DFT results

DFT (r2SCAN) run on Cu₂ZnSiO₄ (C2/m) finished: effective mass of electrons = 0.54 m_e
hybrid DFT (HSE06) run on WMoGa (I4mm) finished: ΔEf = 0.04 eV atom⁻¹
HSE12+SOC run on LaScZn4 (P6/mmm) finished: volume = 20.8 Å³ per atom
DFT (PBEsol) run on YAlO3 (Imma) finished: ⟨ε∞⟩ = 4.266, n_avg (long-wavelength limit, mean over directions) = 2.065 [expt.: YAlO3 (Pnma): refractive index 1.95 (single crystal, at 370 nm, Ce-activated); YAlO3 (orthorhombic distorted perovskite (Pbnm), Pnma): electronic permittivity 3.677 (single crystal, along a, 300 K, spectroscopic ellipsometry)]
SevenNet-0 (machine-learned potential) run on TaRu5Si4 (P4/mmm), -0.75% biaxial strain in the (110) plane finished: energy relative to the unstrained structure = 1.332 meV atom⁻¹, average in-plane normal stress (+ tensile, − compressive) = -2.181 GPa
DFT (PBEsol) run on SrMoF6 (P312), +0.8% biaxial strain in the (11-20) plane finished: calculated band-gap energy = 0.00 eV
rev-vdW-DF2 run on Se (P3₁21), [112̄0]–[0001] shear strain: +1.5% (remark: doubtful) finished: mean nearest-neighbor separation = 2.458 Å, shortest Se nearest-neighbour distance = 2.458 Å, maximum distance from Se to its first-shell neighbors = 2.459 Å
DFT (r2SCAN) run on AlNbO4 (P2/c) (remark: without LO-TO splitting) finished: ω_max(Γ) = 847 cm-1
PBEsol+D3(BJ) run on Zn5SeTe4 (Imm2) finished: volume = 26.8 Å³ per atom
GFN1-xTB (tight binding) run on Ga₃AlPAs₃ (R3m), at 2 GPa (remark: without LO-TO splitting) finished: ω_max(Γ) = 357 cm-1
DFT (PBEsol) run on V2Re (P-3m1) finished: electronic DOS in a window of about ±0.2 eV centered on the Fermi energy = 0.602 states/eV per atom, average vF = 5.208 10⁵ m/s, G_VRH = 111.3 GPa, E_Hill = 293.7 GPa, C11 = 420.6 GPa, C12 = 176.0 GPa
DFT (LDA) run on YAu₂Si₂ (I4/mmm) finished: electronic DOS in a window of about ±0.2 eV centered on the Fermi energy = 0.237 states/eV per atom